crystal, space group, case, method, remark, result, experiment
YPt2Cu2, "I4/mmm, no. 139", "neutral Pt-on-Cu antisite, 25 atoms per supercell, pure elements as reference", r²SCAN+SOC, doubtful: it includes the strain energy of another functional's geometry, energy of formation -0.26 eV, -
Hf4Sb2AsP, "P-3m1, no. 164", "neutral As-on-P antisite, supercell size: 32 atoms", BLYP, -, density of states within about 0.4 eV of the Fermi energy 0.278 states/eV per atom, -
BaIrP, "P2_13, no. 198", "neutral Xe at an interstitial site, 48 atoms per supercell, pure elements as reference", r2SCAN, -, energy of formation 7.88 eV, -
KPb2C2O6F, "P6_3/mmc, no. 194", "two-dimensional structure, number of layers: 1", LDA, -, VBM depth below vacuum 5.53 eV, -
Lu2Si2O7, "C2/m, no. 12", "Te atom occupying a Si lattice site, 1 in every 6 substituted", HSE06, -, computed widest gap in the density of states around EF 4.932 eV; computed highest occupied to lowest unoccupied eigenvalue gap 4.932 eV, "undoped Lu2Si2O7 (C2/m): optical gap = 7.15 eV (10 K, exciton peak in synchrotron VUV luminescence excitation)"
MgCu2In, "P6_3/mmc, no. 194", -, PBEsol, -, density of states within about 0.4 eV of the Fermi energy 0.290 states/eV per atom, -
(001) FePdSb4 surface, "P2_1/c, no. 14", 9.6 Å thin film, HSE06, -, density of states within about 0.2 eV of the Fermi energy 0.272 states/eV per atom, -
Mn3Co, -, "(0001) surface slab, about 8 Å thick, with nickel in place of the outermost cobalt", HSE06, -, E_vac − EF 5.03 eV, -
NbS2Br2, "C2/m, no. 12", "two-dimensional structure, 3L", HSE06+D3, -, VBM depth below vacuum 6.21 eV, -
Mg2HgZn3Te6, "P3m1, no. 156", "neutral Te vacancy (site 3 of 6), 36 atoms per supercell, pure elements as reference", vdW-DF-cx, doubtful: it includes the strain energy of another functional's geometry, energy of formation 2.20 eV, -
SnPO3F, "P2_1/c, no. 14", "two-dimensional structure, 2L", r2SCAN, -, VBM depth below vacuum 6.72 eV, -
alpha-Na2UO4, -, "Sr atom occupying a Na lattice site, 1 in every 8 substituted", r2SCAN, -, energy of substitution -2.30 eV, -
Cu4In4Se7S, "Imm2, no. 44", -, PBEsol, -, formation energy -0.42 eV/atom, -
(10-11) AgCu8 surface, "R-3, no. 148", 7.6 Å thin film, PBEsol, -, E_vac − EF 4.48 eV, -
LiSb3O4Cl2, Amm2, "(110) surface, 3.7 Å film", HISS, -, EA 2.13 eV, -
Hf4AlP, "I422, no. 97", "Nb atom occupying a Hf lattice site, 1 in every 16 substituted", HSE06, -, density of states within about 0.4 eV of the Fermi energy 0.309 states/eV per atom, -